Computed values

Sn2Sr6OF (No. 225) | r²SCAN | volume 27.8 Å3/atom
EuZrS3 (europium zirconium sulfide) (No. 62) | r²SCAN | volume 22.9 Å3/atom; vs experiment: volume = 22.28 Å³/atom (296 K, diffraction)
LiLuO2 (Pmmn), no spin | r²SCAN | volume 11.7 Å3/atom
KClO2 (No. 63) | r²SCAN | volume 17.9 Å3/atom; vs experiment: volume = 18.07 Å³/atom (293 K, diffraction)
AgRuO3 (silver ruthenium oxide) (No. 167) | r²SCAN | volume 11.1 Å3/atom
BeAl2VO6 (beryllium aluminum vanadium oxide) (No. 33) | r²SCAN+U | volume 8.7 Å3/atom
Li5GaO4 (lithium gallium oxide) (No. 59) | r²SCAN | volume 9.5 Å3/atom; vs experiment: Li5GaO4 (Pbca): volume = 9.60 Å³/atom (diffraction)
NaAuTe2 (sodium gold telluride) (No. 127) | r²SCAN+rVV10 | volume 29.4 Å3/atom
KNiMn3O8 (potassium nickel manganese oxide) (No. 166) | r²SCAN+U | volume 14.2 Å3/atom
Ca-Ni-Ga-Sn compound Ca6NiGaSn (No. 71) | r²SCAN | volume 29.4 Å3/atom
RbAgC2 (P42/mmc) | r²SCAN | volume 26.9 Å3/atom
BaZnSb2 (I4/mmm) | PBE | volume 30.6 Å3/atom
W2NiBe2Si (tungsten nickel beryllium silicide) (No. 12) | r²SCAN | volume 11.2 Å3/atom
NiCoF5 (C2) | r²SCAN+U | volume 11.3 Å3/atom
AuCrS2 (R-3m) | r²SCAN+rVV10 | volume 18.9 Å3/atom; vs experiment: AuCrS2 (R3m): volume = 18.78 Å³/atom (diffraction)
LiYbAs (lithium ytterbium arsenide) (No. 194) | PBE | volume 20.0 Å3/atom